{"compound": "ZrNbV4", "space_group": "#216", "system": "under uniaxial strain of -0.5% in the [111] direction", "method": "PET-OMAD-S (machine-learned potential)", "cell volume per atom [Å^3/atom]": 15.3}
{"compound": "Sn3Si7", "space_group": "#160", "method": "MACE-MPA-0 (machine-learned potential)", "cell volume per atom [Å^3/atom]": 24.6}
{"compound": "CdI2-type SiS2", "space_group": "P-3m1", "system": "+2.25% uniaxial strain along [11-20]", "method": "optB88-vdW", "cell volume per atom [Å^3/atom]": 19.1, "expt.": "unstrained SiS2 (I-42d): volume = 21.34 Å³/atom (diffraction)"}
{"compound": "KTl2TaSe4", "space_group": "I-42m", "method": "DFT-LDA", "cell volume per atom [Å^3/atom]": 29.0}
{"compound": "Pb4SSeTe2", "space_group": "P3m1", "method": "HSE03", "cell volume per atom [Å^3/atom]": 39.1}
{"compound": "CoPdNi4", "space_group": "#65", "method": "HISS", "remark": "doubtful: the cell isn't fully relaxed", "cell volume per atom [Å^3/atom]": 12.9}
{"compound": "W5Ru3", "space_group": "#65", "method": "SCAN", "cell volume per atom [Å^3/atom]": 14.7}
{"compound": "CoNi2Ga3", "space_group": "#123", "system": "pressurized to 4 GPa", "method": "hybrid DFT (HSE06)", "cell volume per atom [Å^3/atom]": 11.6}
{"compound": "In3Ga3AlSb7", "space_group": "#160", "method": "r2SCAN+D3(BJ)-ATM", "cell volume per atom [Å^3/atom]": 31.2}
{"compound": "Y4SbS3", "space_group": "#139", "method": "hybrid DFT (HSE06)", "cell volume per atom [Å^3/atom]": 23.2}
{"compound": "ScPt2In", "space_group": "#194", "method": "TM", "cell volume per atom [Å^3/atom]": 18.5}
{"compound": "Ta2V2AlSn", "space_group": "#12", "method": "MACE-MPA-0 (machine-learned potential)", "cell volume per atom [Å^3/atom]": 16.7}
{"compound": "GaAl3Sb3As", "space_group": "#160", "method": "LAK", "cell volume per atom [Å^3/atom]": 28.9}
{"compound": "strontium aluminum niobate", "space_group": "#123", "method": "r2SCAN+rVV10", "cell volume per atom [Å^3/atom]": 11.9}
{"compound": "polonium dioxide", "space_group": "#225", "system": "+1% (001) biaxial strain", "method": "hybrid DFT (HSE06)", "cell volume per atom [Å^3/atom]": 13.5, "expt.": "unstrained PoO2 (Fm-3m): volume = 14.93 Å³/atom (diffraction)"}
{"compound": "CsGdS2", "space_group": "P63/mmc", "method": "DFT (r2SCAN)", "cell volume per atom [Å^3/atom]": 29.8, "expt.": "volume = 29.35 Å³/atom (293 K, diffraction)"}